Compound  Space group  System  expt.  Method  Remark  Result
In3As2Sb  I-4m2  -  -  PBEsol  doubtful  C44 30.37 GPa; νH 0.306; HV (empirical estimate) 3.403 GPa; longitudinal wave velocity of the polycrystalline aggregate 3.787 km s⁻¹; speed of sound (shear waves, polycrystal) 2.002 km s⁻¹; elastic Debye temperature θD 213.7 K
Al4P2AsSb  Cm  -3% uniaxial strain along [010]  -  PBE0@PBE  -  calculated energy gap 1.71 eV
CaZrMn2Co2  Imm2  under biaxial strain of -1% in the (001) plane  -  PBEsol  -  distance from Zr to its farthest first-shell neighbor 3.059 Å; perpendicular strain ε⊥ along the (001) normal 1.155 %
Ta2NbN3  P-6m2  -  -  MACE-MPA-0 (machine-learned potential)  -  lowest optical phonon frequency at Γ (imaginary shown as negative) 104.1 cm-1
delafossite silver aluminium oxide  R-3m  -  optical gap 3.6 eV (powder, diffuse reflectance)  GW (G₀W₀@PBE)  -  calculated energy gap 2.58 eV
HfTi2VO8  Cmm2  -  -  PBE  doubtful  N(E) within ~0.4 eV of EF 0.249 states/eV per atom; spin polarisation of the electronic states near the Fermi level 91.60 %
ordered InP0.25As0.75  Amm2  -  -  PBEsol  -  elastic Debye temperature θD 246.8 K
CsCl-type CdLa  Pm-3m  -  -  WC  -  N(E) within ~0.2 eV of EF 1.380 states/eV per atom; average vF 3.043 10⁵ m/s
In5P3As2  I-4m2  -  -  r2SCAN  -  C33 91.59 GPa; C44 42.47 GPa; νH 0.285; HV (empirical estimate) 4.832 GPa; longitudinal wave velocity of the polycrystalline aggregate 4.589 km s⁻¹; speed of sound (shear waves, polycrystal) 2.515 km s⁻¹
ordered ReSe1.5Te0.5  P3m1  -  -  PW91  doubtful: it includes the strain energy of another functional's geometry  formation energy 0.05 eV/atom
γ-calcium orthosilicate  -  -  formation enthalpy -2318 kJ/mol (γ (calcium olivine), 298 K)  LDA  doubtful: it includes the strain energy of another functional's geometry  formation energy -3.45 eV/atom
ordered In0.75Ga0.25P  Pmm2  -  -  PBE+D3(BJ)  -  orientationally averaged effective hole mass (harmonic average) 0.153 m₀
CuAu-ordered AlGaAs2  P-4m2  -  -  PBEsol+D3  -  calculated smallest direct gap 1.092 eV
rutile germanium(IV) oxide  P42/mnm  uniaxially strained by -0.75% along [110]  unstrained GeO2 (P42/mnm): volume 9.23 Å³/atom (diffraction)  PBE  -  volume 9.7 Å³ per atom
Ga2CO  P3m1  -1% uniaxial strain along [11-20]  -  PBEsol  -  average lateral strain 0.329 %
FeCo2  R3m  under biaxial strain of +3% in the (10-10) plane  -  SevenNet-l3i5 (machine-learned potential)  -  strain energy per atom 20.07 meV/atom; mean biaxial stress (tension positive) 8.671 GPa
HfGeSi2O8  P3m1  -  -  PBE0  -  calculated smallest direct gap 6.595 eV
ordered In0.5Ga0.25Al0.25Sb  P-4m2  under biaxial strain of +1.2% in the (001) plane  -  PBEsol  -  unit-cell parameter a 4.530 Å; lattice constant c 12.49 Å; theoretical density 5.268 g/cm3; average nearest-neighbor distance 2.722 Å; shortest In nearest-neighbour distance 2.810 Å; distance from In to its farthest first-shell neighbor 2.814 Å
In4GaP2Sb3  R3m  -  -  PBE+D3(BJ)  doubtful  Hill shear modulus 18.79 GPa; modulus of elasticity (Hill average) 50.27 GPa; νH 0.337; HV (empirical estimate) 2.838 GPa; longitudinal wave velocity of the polycrystalline aggregate 3.815 km s⁻¹; speed of sound (shear waves, polycrystal) 1.891 km s⁻¹
LaLuTa2O8  P2  -  -  PBEsol  -  orientationally averaged effective hole mass (harmonic average) 3.936 m₀
ordered In0.5Ga0.5Se  P-6m2  -  -  r2SCAN+D3(BJ)  -  C33 45.10 GPa; C44 9.65 GPa; νH 0.262
RhPtAl2  P4/mmm  -  -  PBE  -  volume 14.2 Å³ per atom
B2 ScAg  Pm-3m  -  volume 19.86 Å³/atom (diffraction)  revPBE  -  volume 20.9 Å³ per atom
elemental selenium  P3121  under biaxial strain of +1.5% in the (0001) plane  -  PBE+D3(BJ)  -  perpendicular strain ε⊥ along the (0001) normal -0.790 %